{"formula": "NaCoF3", "sg": "Pnma", "xc": "DFT (PBE)", "volume per atom [Å3/atom]": 12.2, "lab value": "volume = 11.83 Å³/atom (293 K, diffraction)"}
{"formula": "B2 MgPd", "xc": "DFT (PBE)", "volume per atom [Å3/atom]": 16.2, "lab value": "volume = 15.78 Å³/atom (diffraction)"}
{"formula": "tetragonal Sr₃GeO₅", "sg": "I4cm", "xc": "r2SCAN meta-GGA", "volume per atom [Å3/atom]": 14.8}
{"formula": "tetragonal HgWO₄", "sg": "I4₁/a", "xc": "r2SCANh", "volume per atom [Å3/atom]": 13.0, "lab value": "HgWO4 (C2/c): volume = 13.47 Å³/atom (295 K, diffraction)"}
{"formula": "tetragonal Na₂CuFeO₄", "sg": "P4₂/m", "xc": "r2SCAN+U", "volume per atom [Å3/atom]": 13.1}
{"formula": "cubic LuO", "sg": "Fm-3m", "xc": "HSE06 hybrid DFT", "volume per atom [Å3/atom]": 13.0}
{"formula": "hexagonal ScCo₆Ge₆", "sg": "P6/mmm", "xc": "DFT (PBE)", "volume per atom [Å3/atom]": 13.2}
{"formula": "tetragonal KCo₂O₄", "sg": "I-4", "xc": "r2SCAN+U", "volume per atom [Å3/atom]": 17.0}
{"formula": "NiFeF6", "sg": "P4/mmm", "xc": "r2SCAN+U", "volume per atom [Å3/atom]": 13.6}
{"formula": "hexagonal LaAgO₂", "sg": "P6₃/mmc", "xc": "r2SCANh", "volume per atom [Å3/atom]": 19.4}
{"formula": "La4Mg3MnNi16", "sg": "P-43m", "xc": "r2SCAN meta-GGA", "volume per atom [Å3/atom]": 14.7}
{"formula": "Cs2SnI2Cl2", "sg": "Fmm2", "xc": "r2SCAN meta-GGA", "volume per atom [Å3/atom]": 43.6}
{"formula": "stannite CuZn2InS4", "sg": "I-42m", "xc": "r2SCAN meta-GGA", "volume per atom [Å3/atom]": 20.4}
{"formula": "tetragonal Li₂SrSnS₄", "sg": "I-42m", "xc": "r2SCAN+rVV10", "volume per atom [Å3/atom]": 22.0, "lab value": "volume = 21.94 Å³/atom (296 K, diffraction)"}
{"formula": "ScMgPt2", "sg": "P4/mmm", "xc": "r2SCAN meta-GGA", "volume per atom [Å3/atom]": 16.6}
{"formula": "orthorhombic Li₂MgSiSe₄", "sg": "Pna2₁", "xc": "r2SCAN+rVV10", "volume per atom [Å3/atom]": 23.5}